Compound  Symmetry  Case  Theory  Remark  Result  expt.
LaCu2P2  I4/mmm, No. 139  -  WC  -  electronic density of states near the Fermi level (within about 0.2 eV) 0.328 states/eV per atom  -
ScNiCu  Cmcm, No. 63  -  BLYP  -  electronic density of states near the Fermi level (within about 0.2 eV) 0.709 states/eV per atom  -
VIr3  Pm-3m  +3% uniaxial strain along [001], other dimensions held  PBEsol  -  electronic density of states near the Fermi level (within about 0.2 eV) 0.590 states/eV per atom; average electron speed at the Fermi level 4.548 10⁵ m/s; strain energy per atom 20.78 meV per atom; axial stress under uniaxial loading (tensile positive) 15.82 GPa  -
L12 Ag3In  -  +5.4% shear strain between [110] and [001]  WC  -  electronic density of states near the Fermi level (within about 0.2 eV) 0.296 states/eV per atom; average electron speed at the Fermi level 12.07 10⁵ m/s; σ_shear 1.867 GPa  -
Si5C4Ge  I-4m2  -  MS-B86bl  -  electronic density of states near the Fermi level (within about 0.2 eV) 0.137 states/eV per atom  -
SrIrGe2  R-3m, No. 166  +2.25% biaxial strain in the (0001) plane, other dimensions held  HSE12s  -  electronic density of states near the Fermi level (within about 0.2 eV) 0.600 states/eV per atom; average electron speed at the Fermi level 4.276 10⁵ m/s; strain energy per atom 18.22 meV per atom; mean biaxial stress (tension positive) 5.579 GPa  -
Sn2Cd3SSe4  R3m  -  r2SCAN  -  electronic density of states near the Fermi level (within about 0.2 eV) 0.044 states/eV per atom  -
SrPt3Cu2  P6/mmm, No. 191  -  r2SCAN  doubtful  electronic density of states near the Fermi level (within about 0.2 eV) 0.494 states/eV per atom  -
Rh5Cu  P4/mmm, No. 123  -  vdW-DF2  -  electronic density of states near the Fermi level (within about 0.2 eV) 1.633 states/eV per atom  -
TiSn2Se6  R-3, No. 148  -  rVV10  -  electronic density of states near the Fermi level (within about 0.2 eV) 0.521 states/eV per atom; Hill shear modulus 11.84 GPa; Young's modulus E in the Hill approximation 32.21 GPa; second-order elastic constant C11 84.82 GPa; second-order elastic constant C12 31.14 GPa; second-order elastic constant C13 26.23 GPa  -
Ge4C  R3m, No. 160  +1% biaxial strain in the (0001) plane  GFN1-xTB (tight binding)  -  electronic density of states near the Fermi level (within about 0.2 eV) 0.132 states/eV per atom; strain energy per atom 1.690 meV per atom; mean biaxial stress (tension positive) 1.341 GPa  -
L12 Ni3Al  -  -1% uniaxial strain along [001]  PBEsol  -  electronic density of states near the Fermi level (within about 0.2 eV) 0.896 states/eV per atom; average electron speed at the Fermi level 2.384 10⁵ m/s; spin polarization near the Fermi level -38.02 %; largest on-site spin moment 0.258 μB; strain energy per atom 0.471 meV per atom; axial stress under uniaxial loading (tensile positive) -1.321 GPa  unstrained Ni3Al (cubic Cu3Au type (L1_2), Pm-3m): ordered moment = 0.075 μB (for Ni, magnetisation)
In3Au4Zn  P4/mmm, No. 123  on the lattice of Mg3Au4Zn  r2SCAN  -  electronic density of states near the Fermi level (within about 0.2 eV) 0.307 states/eV per atom  -
In4S3  R-3m, No. 166  -  LDA  doubtful  electronic density of states near the Fermi level (within about 0.2 eV) 0.398 states/eV per atom  -
Y2BiO2  I4/mmm, No. 139  -  AM05  -  electronic density of states near the Fermi level (within about 0.2 eV) 0.119 states/eV per atom  -
Ta4TiC2N3  P3m1  -  PBEsol  -  electronic density of states near the Fermi level (within about 0.2 eV) 0.503 states/eV per atom; spin polarization near the Fermi level 6.40 %; Hill shear modulus 184.6 GPa; Young's modulus E in the Hill approximation 463.6 GPa; second-order elastic constant C11 589.3 GPa; second-order elastic constant C12 189.9 GPa  -
Ti3Si  Cmcm, No. 63  -  r²SCAN+rVV10  -  electronic density of states near the Fermi level (within about 0.2 eV) 0.864 states/eV per atom  -
CaLaPdZn2  Imm2, No. 44  +2.4% biaxial strain in the (100) plane  MGGAC  -  electronic density of states near the Fermi level (within about 0.2 eV) 0.710 states/eV per atom  -
Ga2AsBi  R3m  on the lattice of Ga2AsSb  PBEsol+D3(BJ)  -  electronic density of states near the Fermi level (within about 0.2 eV) 0.097 states/eV per atom  -
CuInSn  P2_1/m, No. 11  -  r²SCAN+SOC  -  electronic density of states near the Fermi level (within about 0.2 eV) 0.270 states/eV per atom  -
RhCu2  Immm  -  PBEsol  -  electronic density of states near the Fermi level (within about 0.2 eV) 1.067 states/eV per atom; average electron speed at the Fermi level 3.063 10⁵ m/s; free-carrier plasma energy averaged over all directions 5.579 eV; directionally averaged resistivity–mean free path product 7.313 10⁻¹⁶ Ω m²  -
TiSe2  R3m  -  LDA  -  electronic density of states near the Fermi level (within about 0.2 eV) 0.614 states/eV per atom; average electron speed at the Fermi level 2.166 10⁵ m/s  -
TiPdNi2Ge2  P4mm  -  r2SCAN  -  electronic density of states near the Fermi level (within about 0.2 eV) 0.990 states/eV per atom  -
NiSi  Pmmn, No. 59  +3% shear strain between [010] and [100]  BEEF-vdW  -  electronic density of states near the Fermi level (within about 0.2 eV) 0.300 states/eV per atom; average electron speed at the Fermi level 5.688 10⁵ m/s; strain energy per atom 3.927 meV per atom; σ_shear 3.575 GPa  -
VRu2Si  Fm-3m  -  MS-B86bl  not the ground state  electronic density of states near the Fermi level (within about 0.2 eV) 0.538 states/eV per atom; average electron speed at the Fermi level 2.167 10⁵ m/s; spin polarization near the Fermi level 99.53 %; largest on-site spin moment 1.004 μB  -
SrTiPd2Al  I-4m2, No. 119  on the lattice of SrScPd2Al  rVV10  -  electronic density of states near the Fermi level (within about 0.2 eV) 1.314 states/eV per atom  -
Ba2BiSb2  Immm  -  r2SCAN  -  electronic density of states near the Fermi level (within about 0.2 eV) 0.401 states/eV per atom  -
Ag2AsS3  Imm2, No. 44  -  HSE06  doubtful: it relaxed to a cell whose proportions differ from the given one's by over 8%  electronic density of states near the Fermi level (within about 0.2 eV) 0.073 states/eV per atom  -
Fe2NiGa inverse Heusler alloy  -  on the lattice of Fe2NiSi  r2SCAN  -  electronic density of states near the Fermi level (within about 0.2 eV) 0.384 states/eV per atom; average electron speed at the Fermi level 5.103 10⁵ m/s; spin polarization near the Fermi level -3.90 %; largest on-site spin moment 2.830 μB  -
TaPtGa  P6_3/mmc, No. 194  -  LDA  -  electronic density of states near the Fermi level (within about 0.2 eV) 0.651 states/eV per atom  -
RhNiCuSn  F-43m, No. 216  on the lattice of RhNiCuGa  AM05  doubtful  electronic density of states near the Fermi level (within about 0.2 eV) 0.525 states/eV per atom; largest on-site spin moment 0.000 μB  -
B2 RhIn  -  -0.8% biaxial strain in the (110) plane  LDA  -  electronic density of states near the Fermi level (within about 0.2 eV) 0.590 states/eV per atom; average electron speed at the Fermi level 4.089 10⁵ m/s; strain energy per atom 1.648 meV per atom; mean biaxial stress (tension positive) -2.166 GPa  -